DFT results

## PtRhO4(010) surface (Cmmm, orthorhombic), thickness t = 12.8 Å
PBE results
vacuum work function: 6.55 eV

## AlTa(010) surface (Cmmm, orthorhombic), thickness t = 14.8 Å
r²SCAN results
vacuum work function: 4.07 eV

## TiSSe (R3m, rhombohedral), free-standing 2D crystal, 5 ML
LDA results
vacuum work function: 6.06 eV

## tetragonal YC2 (I4/mmm), (100) surface, 5.4 Å film
r²SCAN results
vacuum work function: 3.04 eV

## SrN2 (I4/mmm), (110) surface, 13.6 Å film
r²SCAN results
vacuum work function: 1.55 eV

## Mg3Ag(0001) surface (P6_3/mmc, hexagonal), thickness t = 9.7 Å
PBEsol results
vacuum work function: 4.05 eV

## Cu, (110) film, about 8 Å thick
PBEsol results
vacuum work function: 4.54 eV

## B27-TiB(010) surface, thickness t = 6.1 Å
PBEsol results
vacuum work function: 3.93 eV

## β-PdBi2(100) surface, thickness t = 5.0 Å
r²SCAN results
vacuum work function: 4.00 eV

## TiRu(110) surface (Pm-3m, cubic), thickness t = 12.8 Å
LDA results
vacuum work function: 4.73 eV

## SnPd(001) surface (Pnma, orthorhombic), thickness t = 6.3 Å
PBEsol results
vacuum work function: 4.32 eV

## CoLiAs(001) surface (P4/nmm, tetragonal), thickness t = 18.2 Å
PBEsol results
vacuum work function: 2.95 eV

## NiPdSi2(010) surface (Pmn2_1, orthorhombic), thickness t = 5.4 Å
vdW-DF2 results
vacuum work function: 4.94 eV

## Co3PtPd2O6(100) surface (C2/m, monoclinic), thickness t = 19.0 Å
LDA results
vacuum work function: 5.71 eV

## L12 Al3Hf(111) surface, thickness t = 11.7 Å
r²SCAN results
vacuum work function: 4.45 eV

## rock-salt CdS(001) surface, thickness t = 13.6 Å
PBE results
remark: doubtful
vacuum work function: 5.03 eV
experiment: CdS (P63mc): work function 4.7 eV

## AlCuAg(11-20) surface (P3m1, trigonal), thickness t = 7.0 Å
PBEsol results
vacuum work function: 4.26 eV

## LaB6(111) surface (Pm-3m, cubic), thickness t = 7.2 Å
RPBE+D3 results
vacuum work function: 4.30 eV
experiment: work function 2.8 eV (single crystal, (111) face, 300 K, field-emission retarding potential)

## Sn2Ge2H, free-standing 2D crystal
PBE results
vacuum work function: 4.48 eV

## HfTe5 (Cmcm, orthorhombic), free-standing 2D crystal, 1L
PBEsol results
vacuum work function: 4.28 eV

## TiZrSi2, (100)-oriented film, about 10 Å thick, orientation given in the ordered crystal's axes, with tantalum in place of the outermost zirconium
PBE results
vacuum work function: 4.07 eV

## bcc Cr(110) surface, thickness t = 22.1 Å
PBE results
remark: doubtful
vacuum work function: 4.84 eV
experiment: Cr (Im-3m): work function 4.6 eV (average value)

## PdTiGe(10-10) surface (P-62m, hexagonal), thickness t = 3.8 Å
PBEsol results
vacuum work function: 4.67 eV

## TiGeSi(001) surface (C2/c, monoclinic), thickness t = 8.6 Å
r2SCAN+rVV10 results
vacuum work function: 3.94 eV